Calculated properties

L12 uranium trialuminide (+1.5% [001] uniaxial strain) was studied in r²SCAN (remark: not the ground state; doubtful; without LO-TO splitting), where its top optical phonon equals 268 cm⁻¹.

cubic CoCuRhW (space group F-43m, no. 216) was studied in HSE (remark: without LO-TO splitting), where its top optical phonon equals 226 cm⁻¹.

Within rVV10, monoclinic MoS4Sn (space group P2/m, no. 10) (remark: without LO-TO splitting) is found to have a top optical phonon of 328 cm⁻¹.

Within MACE-MPA-0 (machine-learned potential), trigonal Cd4SSn2Te5 (space group P3m1, no. 156) (remark: without LO-TO splitting) is found to have a top optical phonon of 163 cm⁻¹.

cubic Br6Tl2W (space group Fm-3m, no. 225) was studied in PET-OMat-S (machine-learned potential) (remark: without LO-TO splitting), where its top optical phonon equals 204 cm⁻¹.

Within GFN1-xTB (tight binding), B3AlNAs3 (space group P3m1) (remark: without LO-TO splitting) is found to have a top optical phonon of 833 cm⁻¹.

Within GGA-PBEsol, tetragonal AgCaFTe (space group P4/nmm, no. 129) (remark: without LO-TO splitting) is found to have a top optical phonon of 266 cm⁻¹.

Within GGA-PBEsol, tetragonal Cu3FeZr4 (space group P4/mmm, no. 123) (remark: without LO-TO splitting) is found to have a top optical phonon of 219 cm⁻¹.

LaFI2 (space group R3m) was studied in vdW-DF-cx (remark: without LO-TO splitting), where its top optical phonon equals 269 cm⁻¹.

Within SevenNet-l3i5 (machine-learned potential), Cu3In2 (space group Fddd) (remark: without LO-TO splitting) is found to have a top optical phonon of 218 cm⁻¹.

orthorhombic CoGeMo (space group Pnma, no. 62) was studied in SevenNet-l3i5 (machine-learned potential) (remark: without LO-TO splitting), where its top optical phonon equals 294 cm⁻¹.

C10H8BrSb3O2 (space group P21/m) was studied in rVV10 (remark: without LO-TO splitting), where its top optical phonon equals 3106 cm⁻¹.

Within GGA-PBEsol, trigonal C3NbV5 (space group P31m, no. 157) (remark: without LO-TO splitting) is found to have a top optical phonon of 749 cm⁻¹.

Within vdW-DF-cx, cubic La3RuSn (space group Pm-3m, no. 221) (remark: without LO-TO splitting) is found to have a top optical phonon of 139 cm⁻¹.

Within rVV10, CO2 (space group P42/mnm) (at 2 GPa) (remark: without LO-TO splitting) is found to have a top optical phonon of 2309 cm⁻¹. When CO2 (alpha-CO2 (cubic), Pa-3) is measured, the highest zone-centre phonon is 2344 cm⁻¹ (film, 65 K, infrared transmission spectroscopy).

Within PET-OMat-S (machine-learned potential), cubic Nb2Ta (space group Fd-3m, no. 227) (remark: without LO-TO splitting) is found to have a top optical phonon of 357 cm⁻¹.

Within SevenNet-0 (machine-learned potential), Cu2TiSeTe2 (space group Cmc21) (remark: without LO-TO splitting) is found to have a top optical phonon of 281 cm⁻¹.

wurtzite ZnS (space group P63mc) was studied in AM05 (remark: without LO-TO splitting), where its top optical phonon equals 334 cm⁻¹. As measured, ZnS (F-43m) has a highest zone-centre phonon of 278 cm⁻¹ (at 16 K, by Raman scattering).

tetragonal Ba2CdGa7 (space group P-4m2, no. 115) was studied in PET-OMat-S (machine-learned potential) (remark: without LO-TO splitting), where its top optical phonon equals 177 cm⁻¹.

Cr3Pt4Cu (space group P4/mmm) was studied in SevenNet-l3i5 (machine-learned potential) (remark: not the ground state; without LO-TO splitting), where its top optical phonon equals 303 cm⁻¹.

Within r²SCAN, orthorhombic La3NbO7 (space group Cmcm, no. 63) (remark: without LO-TO splitting) is found to have a top optical phonon of 809 cm⁻¹.

cubic AlCo2Ge (space group Fm-3m, no. 225) was studied in BEEF-vdW (remark: without LO-TO splitting), where its top optical phonon equals 319 cm⁻¹.

Within r²SCAN, 4H-germanium carbide (space group P63mc, no. 186) (-3% [0001] uniaxial strain) (remark: without LO-TO splitting) is found to have a top optical phonon of 829 cm⁻¹.

Within HSE, cubic NpTe (neptunium monotelluride) (space group Fm-3m, no. 225) (remark: without LO-TO splitting) is found to have a top optical phonon of 156 cm⁻¹.